Calculated properties

formula, space group, case, experiment, functional, remark, result
hafnium chromium nitride Hf2CrN3, No. 164, "point defect Mn_Cr, 1 out of 8", -, PBEsol+DMFT, -, largest lasting moment of a d shell in the paramagnet 4.532 μB; largest instantaneous moment of a d shell 4.587 μB
lead mercury telluride PbHg3Te4, No. 215, "point defect Sb_Pb, 1 out of 4", -, r2SCAN+SOC, doubtful: it includes the strain energy of another functional's geometry, substitution energy 1.07 eV
MgMnSi, P4/nmm, -, -, DFT-PBEsol, -, lattice constant a 3.785 Å; lattice constant c 6.328 Å
hafnium iridium arsenide Hf4IrAs, No. 124, -, -, DFT-r2SCAN, -, volume 19.5 Å³ per atom
intermetallic Sr4Mg3Ag, No. 123, -, -, HISS, -, density of states within about 0.2 eV of the Fermi level 0.718 states/eV per atom
Sn2GeSi3N8, No. 12, "point defect Al_Si (6-fold site), 1 out of 6", -, DFT-PBEsol, -, substitution energy 0.29 eV
iron nitride FeN2, No. 58, -, -, rVV10, doubtful: it includes the strain energy of another functional's geometry, energy of formation 0.11 eV per atom
(100)-oriented intermetallic Sc2Cu2Zn surface, No. 127, 3.5 Å thick film, -, DFT-PBEsol, -, surface energy 1.54 J/m²
intermetallic AuAl, No. 62, "point defect Tl_Al, dopant: Tl, 12.5%", -, DFT-HSE06, -, density of states within about 0.4 eV of the Fermi level 0.193 states/eV per atom
zirconium tungsten molybdenum sulfide ZrWMo2S8, No. 187, "point defect Se_S (site 1 of 4), 1 out of 24", -, mBEEF, "doubtful: the cells may differ in a second way, such as a distortion that only some of them made, so their differences needn't come from the stated change", density of states within about 0.4 eV of the Fermi level 0.118 states/eV per atom
(110)-oriented intermetallic MnAl surface, No. 221, 18.5 Å thick film, -, r2SCAN+rVV10, -, net moment 1.66 μB per atom
intermetallic DyAgSn, No. 186, -, -, CHGNet 0.3.0 (machine-learned potential), -, volume 24.0 Å³ per atom
magnesium molybdenum nitride Mg3MoN4, No. 12, "point defect v_N⁰ (site 2 of 3), 48-atom host supercell", -, DFT-HSE06, "doubtful: differences from other cells or methods may come from unequal k-meshes, smearings or other settings", largest spin moment on one atom 0.529 μB
barium silver antimonide BaAg4Sb2, No. 136, "(100) facet, 8.5 Å thick film", -, DFT-PBEsol, -, density of states within about 0.2 eV of the Fermi level 0.248 states/eV per atom
AgIn4AlTe8, P-42m, "Sb substituting for Te (next to 1 Ag and 2 In), 1 in 16", -, DFT-r2SCAN, -, lattice constant a 6.239 Å; lattice constant c 12.65 Å; mean distance from the doped site to its 3 nearest neighbours 2.774 Å; change in volume per atom -0.502 %
intermetallic CrPd5Au6, No. 71, -, -, PET-OMat-S (machine-learned potential), not the ground state, bulk modulus 120 GPa
intermetallic Ru4Al, No. 87, -, -, SOGGA, -, density of states within about 0.4 eV of the Fermi level 1.141 states/eV per atom
Y2Ga4ScAlN8, No. 38, -, -, DFT-r2SCAN, doubtful, hole mass (harmonic mean over directions) 2.162 m_e
GeSi3, No. 59, "point defect Si_Ge⁰, silicon-rich, 32 atoms/cell", -, r2SCAN+rVV10, -, defect formation energy 0.01 eV
uranium rhodium germanide URh2Ge2, No. 129, "(100) facet, 4.1 Å thick film", -, DFT-r2SCAN, not the ground state; doubtful, work function 3.74 eV
Sc2NbB6, P6/mmm, "neutral Nb-on-Sc antisite, 27-atom cell", -, TPSS, -, density of states within about 0.4 eV of the Fermi level 0.118 states/eV per atom
(001)-oriented intermetallic MoPt6Ni5 surface, No. 71, 17.1 Å thick film, -, DFT-PBEsol, -, work function 5.29 eV
cesium thallium chloride Cs2TlCl5, No. 107, "point defect v_Cl⁰ (1-fold site), 32-atom host supercell", -, DFT (LDA), -, calculated widest gap near the Fermi level 1.976 eV; calculated gap between filled and empty levels 0.174 eV
AlB2P3, No. 25, "point defect v_B⁰ (site 3 of 3), 48-atom host supercell, chemical potentials taken from the elemental phases", -, PET-OMAD-S (machine-learned potential), -, defect formation energy 2.08 eV
(010)-oriented Ga2AlAsTe3 surface, No. 8, 8.2 Å thick film, -, PET-OMat-S (machine-learned potential), -, surface energy 0.27 J/m²
Li2AcBS4, No. 121, -, -, r2SCAN+D3(BJ)-ATM, -, hole mass (harmonic mean over directions) 0.777 m_e
HfZrS2Te2, -, sheet, -, DFT-r2SCAN, -, lattice constant a 3.819 Å; lattice constant b 6.610 Å; height between the outermost atoms 3.746 Å
(110)-oriented intermetallic Sc2RuNi surface, No. 123, 13.5 Å thick film, -, DFT-HSE06, -, work function 3.84 eV
(100)-oriented Be2SnSiP4 surface, No. 82, 5.2 Å thick film, -, DFT-HSE06, -, ionization potential 5.16 eV
rubidium lanthanum sulfide RbLaS2, No. 166, "(11-20) facet, 4.3 Å thick film", -, DFT-r2SCAN, -, electron affinity 1.51 eV
Ga4Al3N7, Cm, -, -, DFT-HSE06, -, lattice constant a 13.67 Å; lattice constant b 3.142 Å; lattice constant c 7.690 Å; β of the conventional cell 111.9 °
monoclinic GdNbO4, -, "point defect Na_Nb, 1 out of 4", "GdNbO4 (C2/c): optical gap 4.93 eV (from a fit that allows for excitons, at an unstated temperature, by diffuse reflectance, on a powder)", DFT-r2SCAN, doubtful: the cell isn't fully relaxed, calculated widest gap near the Fermi level 2.614 eV; calculated gap between filled and empty levels 1.096 eV